Calculated properties

Ta3MoS6 in P6322, No. 182, (0001)-oriented surface, slab: large by r2SCAN → adsorption energy of H by r2SCAN -0.50 eV
Co3NiSi8 in Pm-3m, No. 221, hydrogen interstitial by LDA → binding energy of one added H atom -0.68 eV, volume that one added H atom takes up 2.5 Å³, change of the cell's net moment with one H atom added 0.00 μB
Li6MgTe4 in R-3m by HSE06 → computed least direct gap 3.39 eV
FeNi15Cu4 in P21/m, No. 11, (001)-oriented surface by r2SCAN → work function 4.65 eV
BaSr5Al20Si4 in P4/mmm, No. 123 by r2SCAN → density 3.12 g/cm³, energy above competing phases 38 meV/atom, cohesive energy 3.64 eV/atom, states at Fermi level 0.32 per eV per atom
KSn2I4Br in P21/c by r2SCAN → bulk modulus 10 GPa
Bi2Te in P-3m1, No. 164 by r2SCAN+D4 → volume 35.4 Å³/atom
Na6Ca4(O2)(SO4)6 in P1 by r2SCAN → magnetic moment 0.00 μB/atom
LiSr2IrO6 in I4/m, neutral O vacancy by r2SCAN → change of the net moment by a vacancy 0.69 μB
TmCu3I6 in P-31m, No. 162 by r2SCANh (remark: 4f levels left out) → computed least direct gap 2.71 eV, computed band gap with spin-orbit coupling 2.21 eV
ZnIn2SnN4 in I-4, No. 82, (112)-oriented surface by r2SCAN+rVV10 → surface energy 1.93 J/m2
KCa7InSn6Te7O42 in P3, No. 143, ion: Mn2+ by a hybrid's calculation of manganese's light (HSE06 ΔSCF on r2SCAN+U's structure, scaled to measurement) → energy of Mn²⁺'s emission 2.52 eV
FePt4 in I4/m, (121) surface, slab: large by RPBE → adsorption energy of H by RPBE -0.39 eV, adsorption energy of O by RPBE 1.09 eV, adsorption energy of H less that of O by RPBE -1.49 eV
Ag6Al5Si6BO24 in P1 by HSE06 → magnetic moment 0.00 μB/atom
MoCrAl3Si in Pc, No. 7 by r2SCAN → shear modulus 83 GPa, Young's modulus 206 GPa
CsRb3V4F12 in Im-3m, No. 229 by r2SCAN+U → magnetic moment 0.00 μB/atom
Hf6ReZn5 in Cmmm, No. 65 by PBEsol → magnetic moment 0.00 μB/atom
hexagonal KLaF4 in P-6, No. 174 by PBEsol → volume 15.2 Å³/atom
Ge2MoN4 in P63/mmc, No. 194 by r2SCANh → computed band gap 1.32 eV
MoGa3Al in R-3m, No. 166 by r2SCAN+rVV10 → magnetic moment 0.00 μB/atom
Ir2TiAl in I4/mmm, No. 139 by r2SCAN → density 13.33 g/cm³, cohesive energy 6.64 eV/atom, states at Fermi level 0.581 per eV per atom
LaAcO3 in P3m1, No. 156 by r2SCAN+rVV10 → density 8.00 g/cm³, energy above competing phases 8 meV/atom, cohesive energy 7.01 eV/atom
ZrNb7In20 in Amm2, No. 38 by r2SCAN (remark: −0.98 eV on another face) → adsorption energy of N by r2SCAN -0.57 eV
Co5Ir2 in C2/m by r2SCAN → magnetic moment 1.66 μB/atom
B5C2N5 in Pmma, No. 51, (100)-oriented surface by r2SCAN → ionization potential 4.63 eV
Cd(OH)Cl in R3m, No. 160 by r2SCAN+rVV10 → shear modulus 17 GPa, Young's modulus 45 GPa
CsCu5O3 in P-3m1, No. 164 by r2SCAN+U+rVV10 → density 5.57 g/cm³, energy above competing phases 38 meV/atom
MgAl2Te3Se in Aem2, No. 39, (111)-oriented surface by r2SCAN+rVV10 → surface energy 0.47 J/m2
Bi6RhThO8(NO3)8 in Cm, No. 8, (100)-oriented surface by r2SCAN+rVV10 (remark: perhaps lowered by a distortion) → surface energy 0.28 J/m2
TaO(BO3) in Imma, No. 74, (001)-oriented surface by r2SCAN+rVV10 → surface energy 0.67 J/m2
Ba2NiO3 in Immm, No. 71 by r2SCAN → volume 16.5 Å³/atom
Au2TeBr6 in R-3, No. 148 by r2SCAN+rVV10 → volume 28.9 Å³/atom